First-principles data

Crystal; Symmetry; System; Functional; Result; lab value
beta-tin-type InSb; I-4m2; -; SCAN; "density of states at the Fermi level 0.399 states/eV per atom; mean Fermi velocity 12.53 10⁵ m/s"; -
galena (PbS); Fm-3m; -0.5% (001) biaxial strain; PBE; volume 26.9 Å³ per atom; unstrained PbS (Fm-3m): volume 26.06 Å³/atom (250 K, diffraction)